How well do first-principles methods describe ilmenite-type NaMnCl3?

Néel temperature. Measurements give 6.5 K (single crystal), 6.3 K (by magnetic susceptibility) and 8 K (ilmenite type, optical magnon sidebands). Calculations give 10 K with r2SCAN+U+rVV10 fit to orders, Monte Carlo, 9.2 K with r2SCAN+U and 9 K with r2SCAN+U fit to orders, Monte Carlo.

Curie-Weiss temperature. Measurements give 0 K (ilmenite type, single crystal, Curie-Weiss fit above 60 K, magnetic susceptibility) and 1 K (trigonal). Calculations give 14 K with r2SCAN+U, 13 K with r2SCAN+U+rVV10 fit to orders and 14 K with r2SCAN+U fit to orders.

Volume. Experiment gives 23.36 Å³/atom (diffraction). Calculations give 23.77 Å³/atom with HSE, 23.99 Å³/atom with GGA-PBE, 22.72 Å³/atom with GGA-PBEsol, 23.98 Å³/atom with SevenNet-0 (machine-learned potential), 24.02 Å³/atom with MACE-MPA-0 (machine-learned potential), 23.4 Å³/atom with r2SCAN+U, 23.58 Å³/atom with HISS, 23.96 Å³/atom with PET-OMat-S (machine-learned potential), 22.69 Å³/atom with r2SCAN+rVV10, 22.89 Å³/atom with r2SCAN+U+rVV10, 23.2 Å³/atom with r²SCAN, 21.29 Å³/atom with LDA and 23.98 Å³/atom with SevenNet-l3i5 (machine-learned potential).

Lattice constant c. In the lab it is 18.627 Å (diffraction). Calculations give 18.74 Å with HSE, 18.5 Å with GGA-PBEsol and 18.59 Å with r²SCAN.

Formation energy. Measurements give -214.5 kcal/mol, or -1.86 eV/atom (formation enthalpy, 298 K, solution calorimetry). Calculations give -1.458 eV/atom with SevenNet-0 (machine-learned potential), -1.507 eV/atom with MACE-MPA-0 (machine-learned potential), -1.751 eV/atom with HSE, -1.868 eV/atom with r2SCAN+rVV10, -1.375 eV/atom with GGA-PBEsol, -1.402 eV/atom with GGA-PBE, -1.819 eV/atom with r²SCAN, -1.535 eV/atom with LDA, -1.815 eV/atom with r2SCAN+U+rVV10 and -1.817 eV/atom with r2SCAN+U.

Lattice constant a. Experiment gives 6.591 Å (diffraction). Calculations give 6.628 Å with HSE, 6.576 Å with r²SCAN and 6.523 Å with GGA-PBEsol.